GGA-PBEsol gives IrRh₂Te₃S₆ in C2/m an incompressibility of 80 GPa.

GGA-PBEsol gives InGa₂B₂As₅ in R3m an incompressibility of 79 GPa.

GGA-PBEsol gives YPdP in F-43m an incompressibility of 114 GPa.

GGA-PBEsol predicts that SrEuIr₄Ge₄ in Cmmm has an incompressibility of 124 GPa.

SevenNet-0 (machine-learned potential) gives MoAl₄ in I4/m (remark: doubtful: it relaxed to a cell whose proportions differ from the given one's by over 8%) an incompressibility of 114 GPa.

HSE gives Nb₃WSn₂ in Amm2 an incompressibility of 183 GPa.

PET-OMAD-S (machine-learned potential) gives CdGaAsS in R3m an incompressibility of 61 GPa.

GGA-PBEsol gives BaK2HfSe3S in P1 an incompressibility of 23 GPa.

PET-OMat-S (machine-learned potential) gives YScC in P2/m an incompressibility of 64 GPa.

MACE-MPA-0 (machine-learned potential) predicts that Cd₂Si₂P₃Sb in C2 has an incompressibility of 67 GPa.

optPBE-vdW gives Ga₂SeTe₂ in R-3m an incompressibility of 34 GPa. Experimentally, Ga2SeTe2 (defect zincblende, aperiodic 2D vacancy structures, F-43m) has a bulk modulus of 38 GPa (powder, 300 K, high-pressure X-ray diffraction in diamond anvil cell).

PET-OMat-S (machine-learned potential) gives InAl₃AsSb₃ in Cm an incompressibility of 49 GPa.

PET-OMat-S (machine-learned potential) predicts that Ga₄AlSb₄As in Imm2 has an incompressibility of 47 GPa.

GGA-PBEsol gives Co₃RuGeSi₃ in R3 an incompressibility of 222 GPa.

HISS gives MgLiCuZn in F-43m an incompressibility of 49 GPa.

GGA-PBEsol gives Al₄AsSb₃ in R3m an incompressibility of 57 GPa.